DFT results

We ran GW (G0W0@r2SCAN) on iron titanium oxide (Fe₂Ti₂O₇) in C2/m, #12 and found that its calculated bandgap energy is 3.19 eV. In experiments on Fe2Ti2O7 (phase not stated), the optical gap is 2.5 eV.
We ran r2SCAN+rVV10 on rubidium lanthanum titanium sulfide (Rb₂La₂TiS₆) in C2/m, #12 and found that its calculated bandgap energy is 1.83 eV.
When Ni₂Zn₃In intermetallic in P6/mmm, #191 is calculated with r2SCAN, the calculated bandgap energy is 0.00 eV.
We ran r2SCAN+rVV10 on sodium lanthanum neptunium selenide (Na₃La₂NpSe₆) in C2/m, #12 and found that its calculated bandgap energy is 1.37 eV.
When copper(II) fluoride in Pbca, #61 is calculated with HSE06, the calculated bandgap energy is 4.96 eV.
We ran HSE06 on Ca2MnCu3As4 in P-4m2 and found that its calculated bandgap energy is 0.00 eV.
When GaAlTeS in P3m1, #156 is calculated with HSE06, the calculated bandgap energy is 1.61 eV.
When ZrFe₄Sn intermetallic in F-43m, #216 is calculated with HSE06, the calculated bandgap energy is 0.00 eV.
We ran HSE06 on BCAO in P-1, #2 and found that its calculated bandgap energy is 4.11 eV.
We ran HSE06 on lithium cerium europium selenide (LiCeEuSe₃) in Cmcm, #63 and found that its calculated bandgap energy is 1.45 eV.
When zinc beryllium sulfide (ZnBeS₂) in Pna2₁, #33 is calculated with HSE06, the calculated bandgap energy is 4.66 eV.
When AmPN3 in C2221 is calculated with HSE06, the calculated bandgap energy is 1.06 eV.
We ran GW (G0W0@r2SCAN) on magnesium cadmium sulfide (MgCd₄S₅) in R3m, #160 and found that its calculated bandgap energy is 2.69 eV.
When zinc zirconium fluoride (ZnZr₂F₁₁) in C2/c, #15 is calculated with HSE06, the calculated bandgap energy is 2.24 eV.
We ran HSE06 on La₂TiZnSb₂O₂ in P-4m2, #115 and found that its calculated bandgap energy is 0.00 eV.
We ran HSE06 on thallium lanthanum neptunium telluride (Tl₃La₂NpTe₆) in C2/m, #12 and found that its calculated bandgap energy is 1.32 eV.
We ran HSE06 on Sn4(C2O4)(PO4)2 in P21/c and found that its calculated bandgap energy is 3.29 eV.
When rubidium thallium manganese bromide (Rb₃TlMn₂Br₉) in P-3m1, #164 is calculated with HSE06, the calculated bandgap energy is 0.00 eV.
When La2Y3Ir2 in C2/m is calculated with r2SCAN, the calculated bandgap energy is 0.00 eV.
We ran HSE06 on RbTlCaF4 in I4mm and found that its calculated bandgap energy is 5.48 eV.
When Nb₂Pd₉Ga intermetallic in P4/mmm, #123 is calculated with r2SCAN, the calculated bandgap energy is 0.00 eV.
We ran HSE06 on Ag₂HgSnTe₂Se₂ in Fmm2, #42 and found that its calculated bandgap energy is 0.15 eV.
We ran HSE06 on lithium strontium manganese nitride (Li₃SrMnN₃) in R-3, #148 and found that its calculated bandgap energy is 2.67 eV. When it is measured, the band gap is 1.11 eV (powder, diffuse reflectance).
We ran r2SCAN on zirconium tantalum boride (ZrTaB₄) in P6/mmm, #191 and found that its calculated bandgap energy is 0.00 eV.